Computed values

compound & symmetry & system & lab value & theory & remark & result \\
\hline
6H-SiC & P63mc & started as P63mc (form 1) & volume 10.36 Å³/atom (6-layer polytype, diffraction) & rev-vdW-DF2 & - & mean atomic volume 10.4 Å³/atom \\
BaBrI & P3m1 & - & - & optB88-vdW & - & c33 11.77 GPa; c44 5.97 GPa \\
CuMnSb & I-4m2, no. 119 & - & CuMnSb (F-43m): band gap 0 eV (a metal, no gap) & GGA-PBEsol & - & calculated band gap 0.00 eV \\
Ba2SnTiO6 & P4/mmm, no. 123 & - & - & TPSS & - & calculated band gap 1.83 eV \\
CaPb3I8 & - & sheet, +1.5% biaxial strain in its plane & - & r²SCAN+rVV10 & - & CBM depth below vacuum 3.61 eV \\
AuSbSSe & R3m, no. 160 & at 3 GPa & - & PBE+D3 & - & calculated minimum vertical band gap 1.257 eV \\
gold dioxide & I41/amd, no. 141 & - & - & r²SCAN & doubtful: it includes the strain energy of another functional's geometry & formation energy per atom 0.24 eV/atom \\
ordered Ga0.75Al0.25P0.75As0.25 & Cm, no. 8 & ε_biax = +0.8% in the (001) plane & - & PET-OMAD-S+D3(BJ) (machine-learned potential) & - & mean atomic volume 20.4 Å³/atom \\
LaCo5 & Cccm, no. 66 & - & LaCo5 (P6/mmm): ordered moment 1.6 μB (for Co, 293 K, time-of-flight neutron powder diffraction) & DFT-LDA & - & largest on-site spin moment 1.210 μ_B \\
VSTe & P3m1, no. 156 & - & - & HSE & - & calculated band gap 0.00 eV \\
TaW2N3 & P-62c, no. 190 & ε_biax = +1.2% in the (0001) plane & - & r²SCAN & - & electronic density of states near the Fermi level (within about 0.4 eV) 0.463 states/eV per atom \\
Lu2Si3N4O3 & P-421m, no. 113 & - & - & PBE0 & - & calculated minimum vertical band gap 5.323 eV \\